{"compound": "PbSiC2", "space_group": "P-4m2", "system": "on the lattice of SnSiC2", "method": "DFT-PBE", "static dielectric constant": 15.2}
{"compound": "S", "space_group": "P3221, trigonal", "method": "PBE+D3(BJ)", "static dielectric constant": 6.1, "experiment": "S (Fddd): static permittivity = 3.62 (at 3 GHz, sublimed sulfur)"}
{"compound": "RbBr", "space_group": "Pm-3m, cubic", "system": "(001) plane strained biaxially by -1%", "method": "PBEsol+D3(BJ)", "static dielectric constant": 6.4, "experiment": "unstrained RbBr (rock salt, Fm-3m): static permittivity = 5"}
{"compound": "beta-Si3N4", "space_group": "P63/m, hexagonal", "system": "P63/m symmetry prior to optimization", "method": "DFT-PBE", "static dielectric constant": 8.2, "experiment": "static permittivity = 7.9 (ceramic, hot-pressed, at 10 GHz)"}
{"compound": "Li2O", "space_group": "Fm-3m, cubic", "method": "DFT-PBE", "static dielectric constant": 7.6, "experiment": "static permittivity = 8.06 (by infrared reflectivity, on a single crystal)"}
{"compound": "CaMg2Sb2", "space_group": "P-3m1", "system": "-0.5% uniaxial strain along [11-20]", "method": "DFT-PBE", "static dielectric constant": 17.5}
{"compound": "GaAlP2", "space_group": "R3m, rhombohedral", "system": "at the lattice parameters of GaAlAs2", "method": "DFT-PBEsol", "remark": "doubtful", "static dielectric constant": 13.2}
{"compound": "CaI2", "space_group": "Pnnm, orthorhombic", "system": "uniaxial [010] strain of +1.6%", "method": "DFT-PBEsol", "static dielectric constant": 7.8}